In2SiS3 [P-1] by r2SCAN+rVV10 -> bulk modulus 19 GPa
Ca4Tc5O20 [C2/c] by r²SCAN -> calculated band gap 0.00 eV
KNH₂(0 0 1) [P2₁/m] by band alignment in G0W0 (on r2SCAN's bands) (remark: about 1.0 eV less on a face of like energy) -> ionisation energy by G0W0 at the most stable face 5.76 eV, electron affinity by G0W0 0.70 eV
yttrium hafnium nitride (Y₂HfN₃) [P6₃/mmc] by r²SCAN -> volume 13.4 Å³/atom
strontium lanthanum indium sulfide (SrLaInS₄) [Pmc2₁] by r2SCAN+rVV10 -> density 4.61 g/cm³, energy above competing phases 33 meV/atom, cohesive energy 4.91 eV/atom
barium strontium titanium oxide (BaSr₂Ti₂O₇) [I4/mmm], (1 1 0) slab by r²SCAN -> surface energy 1.06 J/m2
Mn-Cu-Al compound Mn₉Cu₂Al₅ [P4mm], (0 0 1) slab, slab: large by BEEF-vdW, on RPBE's structures -> adsorption energy of H by BEEF-vdW -0.05 eV, adsorption energy of N by BEEF-vdW -1.18 eV, adsorption energy of H less that of N by BEEF-vdW 1.14 eV
scandium tantalum germanide (ScTa₄Ge₃) [I4/mcm], (1 0 0) slab by r²SCAN -> surface energy 2.06 J/m2
RbAgMgSnO4 [P21/c] by r²SCAN -> volume 13.9 Å³/atom
CsSc₄O₂N₃(0001) [R3̄m] by r2SCAN+rVV10 -> work function 1.71 eV
Ba₂PdGeSi₂ [Fmmm] by r2SCAN+rVV10 -> density 5.46 g/cm³, energy above competing phases 6 meV/atom, cohesive energy 4.45 eV/atom, states at Fermi level 0.62 per eV per atom
ZrGe2 [Fddd] by r²SCAN -> volume 18.1 Å³/atom [experimental value: ZrGe2 (Cmcm): volume = 17.78 Å³/atom (diffraction)]
Be₂GeSiN₄ [Pc] by G0W0 with spin-orbit coupling -> calculated band gap 6.72 eV
CsSi13P3 [Pmmn] by r2SCAN+rVV10 -> density 2.65 g/cm³, energy above competing phases 14 meV/atom, cohesive energy 4.51 eV/atom
Ti4Mo2Tc3 [P-3m1] by r²SCAN -> volume 15.1 Å³/atom
Ta-Ir-Al compound Ta₂IrAl₃ [R3̄m] by r²SCAN -> mean energy of a set of vacancies 2.30 eV